DFT results

DFT-PBE predicts that TiCo2Al (P4/mmm, No. 123) (uniaxial strain ε = -1.5% along [001]) has a net magnetization of 0.21 μB/atom. As measured, unstrained TiCo2Al (L2_1, Fm-3m) has a saturation moment per atom of 0.177 μB.
PET-OMat-S (machine-learned potential) gives Ge2SnS2Te (Imm2) a volume per atom of 25.1 Å³/atom.
DFT-PBEsol gives CrFe3O6 (R3, No. 146) (remark: doubtful: it includes the strain energy of another functional's geometry) a ΔH_f of -1.49 eV/atom.
DFT-PBEsol predicts that GePbCSn (Pmm2, No. 25) has a density of states within about 0.2 eV of the Fermi energy of 0.334 states/eV per atom and an average Fermi velocity of 6.547 10⁵ m/s.
PET-OMat-S (machine-learned potential) gives Zn2CrGe2 (Imm2, No. 44) a volume per atom of 18.0 Å³/atom.
DFT-PBEsol gives Cd2SSe (P3m1, No. 156) a volume per atom of 26.4 Å³/atom.
PET-OMat-S (machine-learned potential) predicts that Li4AgCuSb2 (R3m, No. 160) has a ΔH_f of -0.43 eV/atom.
DFT-PBEsol predicts that a freestanding sheet of SnGeS2Se2 (uniaxial ε = -1% along the shortest lattice translation) has a strain-induced change in total energy of 0.859 meV/atom and a 2D uniaxial stress σ (positive in tension) of -0.720 N/m.
PBE+U predicts that MgYCr3O8 (Cm, No. 8) has a volume per atom of 11.9 Å³/atom.
DFT-PBEsol predicts that RuNiSi2 (P21, No. 4) (+1.6% strain along the [001] axis, no transverse cell relaxation) has a computed band gap of 0.00 eV.
CHGNet 0.3.0 (machine-learned potential) gives BaMnSb2 (I4/mmm, No. 139) (+1.2% (100) biaxial strain) a volume per atom of 30.9 Å³/atom. In the lab, unstrained BaMnSb2 (I4/mmm) shows a volume of 31.22 Å³/atom (diffraction).
DFT-PBE gives SbPbPO6 (P312) (on the lattice of SbPbAsO6) a hole conductivity effective mass (directional harmonic mean) of 0.752 mₑ.
HSE06@PBE predicts that rutile-type SiO2 (shear strain of +0.75% between the [110] and [001] directions) has a computed band gap of 7.52 eV. Experiment gives unstrained SiO2 (P42/mnm) an optical gap of 8.75 eV (single crystal, 290 K, optical absorption threshold).
DFT-r2SCAN gives KBiTi2O6 (Fm-3m, No. 225) (at a pressure of 6 GPa) (remark: doubtful) a hole conductivity effective mass (directional harmonic mean) of 1.385 mₑ.
MEAM (force field) predicts that CoFe3 (P4/mmm, No. 123) (remark: without LO-TO splitting) has a highest phonon wavenumber at q = 0 (without LO–TO splitting) of 294 cm-1.
DFT-PBEsol predicts that NbO2 (I41/a) (+0.75% biaxial strain in the (001) plane) has a volume per atom of 11.6 Å³/atom.